Computed values

We ran r2SCAN meta-GGA on Ta2NbRu (space group P4/mmm) and found that its average DOS within approximately ±0.2 eV of the Fermi level is 0.473 states/eV per atom and its mean carrier speed at the Fermi energy is 5.777 10⁵ m/s.
We ran MGGAC on ZrCuSn (space group P63mc) (+1% biaxial strain in the (0001) plane) and found that its average DOS within approximately ±0.2 eV of the Fermi level is 0.336 states/eV per atom.
We ran HSE06 hybrid DFT on InAl₂GaBAs₅ (space group Cm) and found that its lattice parameter a is 20.66 Å, its lattice constant b is 3.919 Å, its lattice constant c is 5.583 Å, its density ρ is 4.759 g/cm^3, its average nearest-neighbor distance ⟨dNN⟩ is 2.327 Å and its conventional-cell β is 105.6 °.
When SnTiO3 (space group P21/m) (+2.4% biaxial strain in the (010) plane) is calculated with r²SCAN+rVV10 (remark: without LO-TO splitting), the highest-frequency Γ mode without LO–TO splitting is 795 cm^-1. In experiments on unstrained SnTiO3 (R-3), the highest zone-centre phonon is 706 cm⁻¹ (powder, 300 K, Raman).
When LuScCu2O2S2 (space group P4mm) is calculated with rSCAN (remark: doubtful: it includes the strain energy of another functional's geometry), the ΔEf is -2.15 eV per atom.
We ran PET-MAD-S 1.6 (machine-learned potential) on Sc₃HfZr₂Ni₆ (space group C2/m) ((001) biaxial strain, ε = -1%) and found that its lowest zone-center optical phonon frequency (negative if imaginary) is 23.74 cm^-1.
When barium oxide (space group P6₃mc) is calculated with DD-RSH-CAM, the computed energy gap is 4.90 eV. As measured, BaO (phase not stated) has a band gap of 3.98 eV (2 K, direct, at X).
We ran MS1 on Ag₈SeF₆ (space group R-3) (remark: doubtful: it includes the strain energy of another functional's geometry) and found that its ΔEf is -0.74 eV per atom.
When Ba₂CdIn₂O₆ (space group C2/m) is calculated with HISS, the mean atomic volume is 17.5 Å^3/atom.
We ran DFT (PBEsol) on Li4TeSeS4 (space group C2/m) and found that its harmonic mean of the directional hole effective masses is 0.808 m_e, its modulus of rigidity (Hill average) is 15.59 GPa, its Young's modulus (Voigt–Reuss–Hill average) is 41.58 GPa, its VRH Poisson's ratio is 0.334 and its aggregate compressional wave velocity VP is 4.386 km/s.
When Pd₅Pb₇ (space group I4mm) is calculated with DFT (PBEsol), the mean atomic volume is 22.6 Å^3/atom.
We ran r2SCAN meta-GGA on Mg3BN3 (space group P4/mmm) (+3.6% shear strain between [110] and [001]) (remark: without LO-TO splitting) and found that its highest-frequency Γ mode without LO–TO splitting is 1776 cm^-1.
When TaRh₂ (space group Cmcm) (constrained to the TaPt₂ lattice) is calculated with PBEsol+SOC, the average DOS within approximately ±0.2 eV of the Fermi level is 1.000 states/eV per atom.
We ran DFT (PBEsol) on Mg₃CdO₄ (space group P3m1) and found that its harmonic mean of the directional hole effective masses is 1.122 m_e, its modulus of rigidity (Hill average) is 36.18 GPa, its Young's modulus (Voigt–Reuss–Hill average) is 98.22 GPa, its elastic tensor component C11 is 162.5 GPa and its elastic tensor component C12 is 92.76 GPa.
We ran SevenNet-0 (machine-learned potential) on Ni₅Al₂ (space group R-3m) (remark: without LO-TO splitting) and found that its highest-frequency Γ mode without LO–TO splitting is 341 cm^-1.
When Sr₆Se₃TeS₂ (space group C2/m) is calculated with r2SCAN meta-GGA, the computed energy gap is 2.55 eV.
When InAg2Sb (space group Pmmm) is calculated with r2SCAN meta-GGA (remark: doubtful: it relaxed to a cell whose proportions differ from the given one's by over 8%), the ΔEf is 0.14 eV per atom.
We ran HSE06+D3 on Cu2TeBr6 (space group R-3) (+2.4% uniaxial strain along [1-100]) and found that its computed smallest valence-to-conduction band gap at the same k-point is 2.559 eV and its E(ε) − E(0) is 1.429 meV/atom.
We ran HSE03 on Rb₃AuI₂ (space group Immm) and found that its lowest zone-center optical phonon frequency (negative if imaginary) is 32.21 cm^-1.
When HgGeF₆ (space group R-3) is calculated with DFT (PBEsol), the electron effective mass is 0.54 m_e.
We ran DFT (PBEsol) on Mg₃GaN (space group Pm-3m) and found that its mean atomic volume is 15.5 Å^3/atom.
When Ta4C (space group I41/amd) is calculated with HSE03+SOC, the mean atomic volume is 15.6 Å^3/atom.
When SnSi3C2Ge2 (space group Pmm2) is calculated with HSE06 hybrid DFT, the computed energy gap is 0.00 eV.
When RuAl₂ (space group Fddd) (+0.75% uniaxial strain parallel to [010]) is calculated with DFT-LDA (remark: without LO-TO splitting), the highest-frequency Γ mode without LO–TO splitting is 476 cm^-1.
We ran r2SCAN meta-GGA on Hf₂GaSb₃ (space group P-4m2) and found that its ΔEf is -0.51 eV per atom.
We ran HSE06 hybrid DFT on CuSnP2 (space group I-42d) and found that its lowest zone-center optical phonon frequency (negative if imaginary) is 89.06 cm^-1.
When Lu2C3N6 (space group R-3c) (+1.6% uniaxial strain along [1-100]) is calculated with r2SCAN meta-GGA, the computed energy gap is 4.47 eV.
We ran DFT (PBEsol) on SrPbHf2S6 (space group Imm2) (remark: doubtful) and found that its harmonic mean of the directional hole effective masses is 0.880 m_e.
When Ag₂Ru₅ (space group I4/mmm) is calculated with DFT (PBEsol), the ΔEf is 0.24 eV per atom.
We ran PET-OMAD-S (machine-learned potential) on NaLi₃Be₂S₄ (space group Cm) (under an applied pressure of 2 GPa) (remark: without LO-TO splitting) and found that its highest-frequency Γ mode without LO–TO splitting is 616 cm^-1.
When Nb2W (space group I4/mmm) is calculated with r2SCAN meta-GGA, the density ρ is 11.89 g/cm^3, the average nearest-neighbor distance ⟨dNN⟩ is 2.791 Å, the lattice parameter a is 3.245 Å, the lattice constant c is 9.809 Å and the mean Nb-site bond distance (CN = 14) is 3.008 Å.
We ran LDA (VWN) on Pt₃IrSi₂ (space group P-4m2) and found that its average DOS within approximately ±0.2 eV of the Fermi level is 0.149 states/eV per atom.